{"formula": "Rb2KAlAs2", "sg": "Ibam, orthorhombic", "xc": "r²SCAN+rVV10", "distance to the next valence band [eV]": 0.29}
{"formula": "K2MnF5 (potassium pentafluoromanganate(III))", "sg": "C2/c, monoclinic", "xc": "HSE06", "sizes of the largest moments within atomic spheres (Mn) [μB]": 3.29}
{"formula": "CaBi2O4", "sg": "C2/m, monoclinic", "xc": "r²SCAN shifted to the HSE06 gap", "refractive index at long wavelengths": 2.15, "electronic permittivity": 4.61, "refractive index at 589 nm": 2.23, "birefringence at long wavelengths": 0.146, "birefringence at 589 nm": 0.160, "Abbe number": 19}
{"formula": "WFeAl", "sg": "I4mm, tetragonal", "xc": "r2SCAN", "nearest neighbours (Fe–Al) [Å]": 2.51, "nearest neighbours (W–Fe) [Å]": 2.56}
{"formula": "C18H14O2S2", "sg": "P-1, triclinic", "xc": "r²SCAN+rVV10 shifted to the HSE06 gap", "refractive index at 589 nm (nearly perpendicular to the ac plane)": 0.64, "refractive index at 589 nm (at 26° from a)": 1.50, "refractive index at 589 nm (at 27° from c)": 2.10}
{"formula": "Rb2NpZrO6", "sg": "Fm-3m", "xc": "HSE06", "theoretical band gap [eV]": 3.57}
{"formula": "Y11Ir4In9", "sg": "Cmmm, orthorhombic", "xc": "r2SCAN", "states at the Fermi level [per eV per atom]": 0.51}
{"formula": "Li3TaO4", "sg": "Pmn21", "measured": "Li3TaO4 (alloy, Fm-3m): smallest direct gap = 4.95 eV (diffuse reflectance), band gap = 4.65 eV", "xc": "HSE06", "theoretical least direct gap [eV]": 7.25, "theoretical band gap with spin-orbit coupling [eV]": 7.01, "theoretical least direct gap with spin-orbit coupling [eV]": 7.25}
{"formula": "La3TiSe6", "sg": "Cmc21", "xc": "r²SCAN+rVV10", "other spins edge below the valence band top [eV]": 1.44, "other spins edge above the conduction band bottom [eV]": 0.25}
{"formula": "Pd5AuGa6", "sg": "Cmmm, orthorhombic", "xc": "r2SCAN", "states at the Fermi level [per eV per atom]": 0.29}
{"formula": "RaGd2PdO5", "sg": "P4/mbm, tetragonal", "xc": "r2SCAN", "mean Bader basin volume (Ra) [Å³]": 24.8, "mean Bader basin volume (Gd) [Å³]": 13.9, "mean Bader basin volume (Pd) [Å³]": 16.1, "mean Bader basin volume (O) [Å³]": 12.5}
{"formula": "K2ZrAs2S6", "sg": "P-3", "xc": "r²SCAN+rVV10", "mean Bader charge (K) [e]": 0.83, "mean Bader charge (Zr) [e]": 2.22, "mean Bader charge (As) [e]": 0.85, "mean Bader charge (S) [e]": -0.93}
{"formula": "CsAgMgS2", "sg": "Cmme, orthorhombic", "xc": "r²SCAN+rVV10", "hole mass (along a) [m_e]": 0.35, "hole mass (along c) [m_e]": 1.1, "hole mass (along b) [m_e]": 25}
{"formula": "PbPt2O4", "sg": "P-1", "xc": "r2SCAN", "states at Fermi level with spin-orbit coupling [per eV per atom]": 0.33}
{"formula": "La8CoIr2", "sg": "C2/m, monoclinic", "xc": "r2SCAN", "elastic constant (C46) [GPa]": -3.7}
{"formula": "Y2NiRu", "sg": "P4/mmm, tetragonal", "xc": "r2SCAN", "shear modulus [GPa]": 48.2, "Young's modulus [GPa]": 125, "Poisson ratio": 0.30, "density [g/cm³]": 7.24, "hydrostatic bulk modulus [GPa]": 103, "universal anisotropy index": 0.35}
{"formula": "HfPt2Au", "sg": "Pmmn", "xc": "r2SCAN", "nearest neighbours (Hf–Au) [Å]": 2.85, "nearest neighbours (Hf–Pt) [Å]": 2.85}
{"formula": "Ba3Sr6Ca2", "sg": "C2/m, monoclinic", "xc": "r2SCAN", "mean Bader basin volume (Ba) [Å³]": 58.7, "mean Bader basin volume (Sr) [Å³]": 53.3, "mean Bader basin volume (Ca) [Å³]": 64.3}
{"formula": "RhPt3Sb4", "sg": "P2/m, monoclinic", "xc": "r2SCAN", "nearest neighbours (Rh–Sb) [Å]": 2.72, "nearest neighbours (Pt–Sb) [Å]": 2.74, "nearest neighbours (Pt–Pt) [Å]": 2.77}
{"formula": "Mg3MnCo2", "sg": "Fd-3m, cubic", "xc": "r2SCAN", "plasma frequency [eV]": 1.49, "rms Fermi velocity [×10⁵ m/s]": 1.43, "resistivity times mean free path [×10⁻¹⁶ Ω m²]": 35.6}
{"formula": "ScIr2Ga7", "sg": "I4/mmm", "xc": "r2SCAN", "elastic constant (C11) [GPa]": 178, "elastic constant (C12) [GPa]": 50.8, "elastic constant (C13) [GPa]": 95.3, "elastic constant (C33) [GPa]": 170, "elastic constant (C44) [GPa]": 50.2, "elastic constant (C66) [GPa]": 35.0}
{"formula": "C22H24O8", "sg": "P-1, triclinic", "xc": "r²SCAN+rVV10", "energy above hull [meV/atom]": 220, "cohesive energy [eV/atom]": 4.90, "density [g/cm³]": 1.49}
{"formula": "Rb2CeNpN4", "sg": "P2/m, monoclinic", "xc": "r2SCAN", "largest spin moment within a sphere [μB]": 1.10}
{"formula": "La3Ir4Ga2", "sg": "C2/m", "xc": "r2SCAN", "width of hyperbolic range [eV]": 0.00, "mean interband ε2 from 800 to 2500 nm": 35}
{"formula": "CsMnSb", "sg": "P4/nmm, tetragonal", "xc": "r²SCAN+rVV10", "electrons per atom (filled shells, Sb 5p)": 4.6, "band centre from the valence band top (filled shells, Sb 5p) [eV]": -1.81}
{"formula": "Cu2IrS4", "sg": "Imma, orthorhombic", "xc": "r2SCAN", "states at the Fermi level per eV per atom of its element (Cu 3d)": 0.49, "states at the Fermi level per eV per atom of its element (Ir 5d)": 0.85, "states at the Fermi level per eV per atom of its element (S 3p)": 0.66}
{"formula": "CaPtF6", "sg": "P-31c", "xc": "r2SCAN", "cohesive energy with spin-orbit coupling [eV/atom]": 4.17}
{"formula": "TaFeSi", "sg": "P-62m", "xc": "r2SCAN", "energy of formation [eV per atom]": -0.52}
{"formula": "Tl2MgBr8", "sg": "C2/c, monoclinic", "xc": "r²SCAN+rVV10", "energy above hull [meV/atom]": 43, "cohesive energy [eV/atom]": 2.51, "density [g/cm³]": 4.99, "formation energy with spin-orbit coupling [eV/atom]": -0.835}
{"formula": "LaFeRuGe2", "sg": "I-4m2, tetragonal", "xc": "r2SCAN", "states at the Fermi level [per eV per atom]": 0.50}
{"formula": "MgTh8S17", "sg": "C2/m, monoclinic", "xc": "r2SCAN", "energy of formation [eV per atom]": -2.27}
{"formula": "SrPd4Si12", "sg": "Im-3", "xc": "r2SCAN", "nearest neighbours (Si–Si) [Å]": 2.36, "nearest neighbours (Pd–Si) [Å]": 2.44, "nearest neighbours (Sr–Si) [Å]": 3.27}